* rhombohedral V2WNb2 in R-3m, #166: DFT-HSE06 calculated energy band gap 0.00 eV
* monoclinic Rb2Li2SiO4 in C2/m, #12: DFT-PBEsol CBM effective mass 0.37 m0
* NbVF6 in I4/mmm: DFT-r2SCAN Hill shear modulus 28.93 GPa, aggregate Young's modulus Y (VRH) 78.28 GPa, highest spin moment of any atom 2.251 μ_B, ν_H 0.353
* cubic NbV3C4 in Pm-3m, #221: DFT-HSE06 ν_H 0.201, aggregate compressional wave velocity V_P 10.14 km/s, transverse wave speed c_T in a polycrystalline solid 6.204 km/s, θ_D from elastic constants 967.3 K
* triclinic TlInBr2Cl in P1, #1: DFT-PBEsol mean Br NN distance 2.695 Å
* h-boron nitride in P6_3/mmc, #194: GFN1-xTB (tight binding) (remark: doubtful: the differences between the cells may be largely numerical noise or rounding; without LO-TO splitting) highest Γ-point phonon frequency 1254 1/cm; vs experiment: highest zone-centre phonon = 1366 cm⁻¹ (hexagonal, AA' stacking, Raman spectroscopy)
* monoclinic Cu2HgSiSeTe3 in Cm, #8, -2.4% uniaxial strain along [100]: DFT (LDA) electronic density of states near the Fermi level (within about 0.2 eV) 0.026 states/eV per atom
* orthorhombic V3W2 in Fmmm, #69: vdW-DF-cx electronic density of states near the Fermi level (within about 0.4 eV) 1.054 states/eV per atom
* TiPtNiAl in F-43m: DFT-PBEsol cell volume per atom 13.7 A^3/atom
* cubic Cu4SeO in P-43m, #215: BLYP cell volume per atom 19.1 A^3/atom
* cubic CaAlF6 in Fm-3m, #225, +0.75% uniaxial strain along [111]: PET-MAD-S 1.6 (machine-learned potential) cell volume per atom 16.5 A^3/atom
* Sc2PbHfO6 in R3: DFT-PBEsol (remark: without LO-TO splitting) highest Γ-point phonon frequency 661 1/cm
* monoclinic KSbO2 in C2/c, #15: DFT-PBEsol Hill shear modulus 16.52 GPa, aggregate Young's modulus Y (VRH) 41.78 GPa, ν_H 0.264, aggregate compressional wave velocity V_P 3.458 km/s, transverse wave speed c_T in a polycrystalline solid 1.957 km/s
* MnAgZnIn in P4mm, -0.75% uniaxial strain along [110]: DFT-HSE06 (remark: doubtful: it relaxed to a cell whose proportions differ from the given one's by over 8%) net magnetization 0.98 μB/atom
* InAl2GaAsBi3 in Pm: PET-MAD-S 1.6 (machine-learned potential) Hill shear modulus 23.95 GPa, aggregate Young's modulus Y (VRH) 61.14 GPa, ν_H 0.277, aggregate compressional wave velocity V_P 3.514 km/s, transverse wave speed c_T in a polycrystalline solid 1.953 km/s, θ_D from elastic constants 206.0 K
* Ca2PtGaN in P4/mmm: DFT-PBEsol (remark: without LO-TO splitting) highest Γ-point phonon frequency 760 1/cm
* monoclinic Li4Sr3SnSiN6 in Cm, #8: DFT-PBEsol (remark: doubtful) hole eff. mass (directional harmonic avg.) 1.102 m0
* monoclinic Ba4AsSe2I in P2/m, #10: MS2 (remark: doubtful: it includes the strain energy of another functional's geometry) formation energy -1.86 eV/atom
* orthorhombic Ta2Pt3 in Fmmm, #69: r2SCAN+SOC cell volume per atom 16.0 A^3/atom
* rhombohedral Rb2K2BeAsP in R3m, #160, -3% uniaxial strain along [11-20]: DFT-r2SCAN elastic strain energy 2.492 meV per atom, tension-positive uniaxial stress -0.753 GPa
* orthorhombic Al2NP in Pmc2_1, #26: DFT-HSE06 calculated direct band gap 1.557 eV, hole eff. mass (directional harmonic avg.) 0.437 m0
* tetragonal B3N2P in I-4m2, #119, at 6 GPa: DFT-r2SCAN lowest Γ-point phonon frequency excluding acoustic modes (imaginary reported as negative) 369.3 1/cm
* hexagonal ordered Hf0.5Zr1.5TaN3 in P-6m2, #187, on the lattice of HfTa2Nb3N6: DFT-PBEsol phonon-limited in-plane resistivity ρ_ab at 300 K 34.27 uOhm cm, electron-phonon mass enhancement parameter λ 0.442, electron mean free path λ (300 K) 5.756 nm
* monoclinic BaAg2SnS2Se2 in C2, #5: DFT-PBEsol formation energy -0.75 eV/atom